Calculated properties

- zincblende tin carbide: DFT (PBEsol) Hill-averaged Poisson ratio 0.232, empirical Vickers hardness estimate 13.26 GPa, aggregate compressional wave velocity V_P 6.077 km/s, polycrystalline shear wave velocity 3.592 km/s, Θ_D (elastic) 470.7 K
- ordered InSb₀.₅As₀.₅ [P4̄m2]: DFT (PBEsol) E_form -0.1 eV atom⁻¹
- SrSn₂O₃ [P2₁/m]: DFT (PBEsol) average volume per atom 17 Å3/atom
- Cu₂ScGaO₄ [P3̄m1]: DFT (PBE) static dielectric constant ε_0 12
- ordered NaTa₀.₅Nb₀.₅O₃ [R3̄]: DFT (PBE) (remark: doubtful) harmonic mean of the directional hole effective masses 3.567 m0
- ordered Cd₀.₂₅Zn₀.₇₅S₀.₈₇₅Se₀.₁₂₅ [P3m1], (0001) biaxial strain, ε_∥ = +1.6%, ε_⊥ = 0: PET-OMAD-S (machine-learned potential) strain-induced change in total energy 5.133 meV atom⁻¹, average in-plane stress (σ_xx + σ_yy)/2 (tensile > 0) 2.366 GPa
- baddeleyite-type hafnium dioxide, under biaxial strain of +1% in the (001) plane: DFT (PBE) unit cell dimension a 5.192 angstrom, cell parameter along the b axis 5.242 angstrom, lattice parameter c 5.285 angstrom, volumetric mass density 9.873 g/cm^3, average nearest-neighbor distance 2.095 angstrom, shortest Hf–neighbor distance in the first coordination shell 2.062 angstrom [expt.: HfO2 (P21/c): a = 5.117, b = 5.175, c = 5.291 Å (on the paper's own axes); unstrained HfO2 (monoclinic, baddeleyite type, P21/c): density 10.108 g/cm³ (298 K, X-ray density)]
- 1T-platinum diselenide: DFT-LDA (remark: doubtful) near-Fermi-level density of states (DOS, window half-width ≈ 0.2 eV) 0.245 states/eV per atom, mean carrier speed at the Fermi energy 4.513 10⁵ m/s
- Co₇Ni [Pmm2], under biaxial strain of +0.75% in the (001) plane: DFT (PBEsol) near-Fermi-level density of states (DOS, window half-width ≈ 0.2 eV) 0.840 states/eV per atom, spin polarization around the Fermi energy -61.29 %, largest local magnetic moment (spin contribution) 1.598 Bohr magnetons, strain-induced change in total energy 1.571 meV atom⁻¹, average in-plane stress (σ_xx + σ_yy)/2 (tensile > 0) 3.150 GPa
- ordered W₀.₅Mo₀.₅ [Cmme], (001) biaxial strain, ε_∥ = +1.6%, ε_⊥ = 0: SevenNet-0 (machine-learned potential) (remark: without LO-TO splitting) top zone-centre optical mode 145 cm⁻¹
- Ag [Fm-3m]: AM05 (remark: doubtful) near-Fermi-level density of states (DOS, window half-width ≈ 0.2 eV) 0.271 states/eV per atom
- Ba₂NbSnO₆ [P4/mmm], under biaxial strain of +0.8% in the (110) plane: DFT (PBE) unit cell dimension a 4.200 angstrom, lattice parameter c 8.512 angstrom, volumetric mass density 6.440 g/cm^3, average nearest-neighbor distance 2.231 angstrom, shortest Ba–neighbor distance in the first coordination shell 2.956 angstrom, longest Ba bond length in the first coordination shell 2.996 angstrom